Formula  Space group  Case  Theory  Result  observed
K2NiF4-type strontium orthotitanate  -  +1% equibiaxial strain in (001)  DFT (PBEsol)  wavenumber of the lowest-lying optical phonon at the Brillouin zone centre (negative if imaginary) 92.08 cm-1; ⟨ε∞⟩ 5.035; isotropically averaged refractive index n(λ → ∞) 2.244; birefringence (ne − no) -0.058  unstrained Sr2TiO4 (I4/mmm): electronic permittivity = 4.5 (powder, infrared reflectivity fit)
V3Mo3Sb2  R32, no. 155  -  SevenNet-l3i5 (machine-learned potential)  wavenumber of the lowest-lying optical phonon at the Brillouin zone centre (negative if imaginary) 103.6 cm-1  -